{"compound": "ScTiCu4SiAl", "space_group": "No. 123", "method": "DFT (PBEsol)", "atomic volume [A^3/atom]": 13.4}
{"compound": "aluminium arsenate", "space_group": "No. 82", "experimental value": "AlAsO4 (P3121): volume 13.68 Å³/atom (diffraction)", "method": "DFT (PBEsol)", "atomic volume [A^3/atom]": 16.5}
{"compound": "PdMn2Hf3", "space_group": "No. 123", "method": "r2SCAN-L", "atomic volume [A^3/atom]": 16.5}
{"compound": "Cu3Ni2Zn", "space_group": "No. 191", "method": "AM05", "atomic volume [A^3/atom]": 12.4}
{"compound": "Ca2SrAs2P", "space_group": "No. 38", "method": "DFT (r2SCAN)", "atomic volume [A^3/atom]": 27.1}
{"compound": "Sr2Au3Ge", "space_group": "R-3m", "system": "-0.75% biaxial strain in the (0001) plane", "method": "DFT (PBEsol)", "atomic volume [A^3/atom]": 21.8}
{"compound": "Sn3ZrO8", "space_group": "No. 121", "method": "DFT (PBEsol)", "atomic volume [A^3/atom]": 11.4}
{"compound": "Pt3Ti2", "space_group": "No. 12", "method": "SevenNet-l3i5 (machine-learned potential)", "atomic volume [A^3/atom]": 15.6}
{"compound": "GaAl2Sb3", "space_group": "P31m", "method": "DFT (PBEsol)", "atomic volume [A^3/atom]": 28.9}
{"compound": "AlB2N3", "space_group": "I-4m2", "system": "+0.75% biaxial strain in the (110) plane", "method": "SevenNet-0 (machine-learned potential)", "atomic volume [A^3/atom]": 7.4}
{"compound": "CuTa", "space_group": "No. 62", "method": "r2SCAN+SOC", "atomic volume [A^3/atom]": 14.9}
{"compound": "AlRu3Ti2", "space_group": "No. 123", "system": "+2.4% biaxial strain in the (001) plane", "method": "MS-B86bl", "atomic volume [A^3/atom]": 14.6}
{"compound": "Ge7S2Se2Te3", "space_group": "No. 166", "method": "DFT (r2SCAN)", "atomic volume [A^3/atom]": 23.3}
{"compound": "Ga3AlN2P2", "space_group": "Amm2", "method": "PBEsol+D3", "atomic volume [A^3/atom]": 15.3}
{"compound": "AlW2NbN4", "space_group": "No. 156", "method": "hybrid DFT (HSE06)", "atomic volume [A^3/atom]": 11.6}
{"compound": "Ni2PtSi3", "space_group": "No. 123", "method": "hybrid DFT (HSE06)", "atomic volume [A^3/atom]": 12.0}
{"compound": "RhLaF6", "space_group": "No. 148", "method": "WC", "atomic volume [A^3/atom]": 17.7}
{"compound": "Au2ZnSiSe2Te2", "space_group": "C2", "method": "DFT (PBEsol)", "remark": "doubtful", "atomic volume [A^3/atom]": 25.1}
{"compound": "CsCl-type TiCo", "method": "PET-OMat-S (machine-learned potential)", "atomic volume [A^3/atom]": 13.3}
{"compound": "ZnMgS2", "space_group": "No. 59", "method": "PET-OMAD-S (machine-learned potential)", "atomic volume [A^3/atom]": 16.6}
{"compound": "two-layer pseudowollastonite (monocalcium silicate)", "system": "-1% biaxial strain in the (001) plane", "experimental value": "unstrained CaSiO3 (C2/c): volume 13.27 Å³/atom (diffraction)", "method": "DFT (PBEsol)", "atomic volume [A^3/atom]": 13.0}
{"compound": "Rh2BaAsP", "space_group": "No. 107", "method": "DFT (PBEsol)", "atomic volume [A^3/atom]": 19.9}
{"compound": "AlCa3O", "space_group": "No. 221", "method": "hybrid DFT (HSE06)", "atomic volume [A^3/atom]": 22.6}
{"compound": "AlPtRuNb", "space_group": "No. 119", "method": "SevenNet-l3i5 (machine-learned potential)", "atomic volume [A^3/atom]": 15.4}